How well do first-principles methods describe Sr3CdPtO6 (R-3c)?

### Volume
| source | value | notes |
|---|---|---|
| MACE-MPA-0 (machine-learned potential) | 14.8 Å³/atom | calculated |
| r2SCAN | 14.23 Å³/atom | calculated |
| PET-OMat-S (machine-learned potential) | 14.72 Å³/atom | calculated |
| PBE | 14.71 Å³/atom | calculated |
| PBEsol | 13.98 Å³/atom | calculated |
| measured | 14.14 Å³/atom | 293 K, diffraction |

### Lattice constant c
| source | value | notes |
|---|---|---|
| PBEsol | 11.68 Å | calculated |
| PBE | 11.85 Å | calculated |
| measured | 11.594 Å | 293 K, diffraction |

### Lattice constant a
| source | value | notes |
|---|---|---|
| PBE | 9.729 Å | calculated |
| PBEsol | 9.551 Å | calculated |
| measured | 9.641 Å | 293 K, diffraction |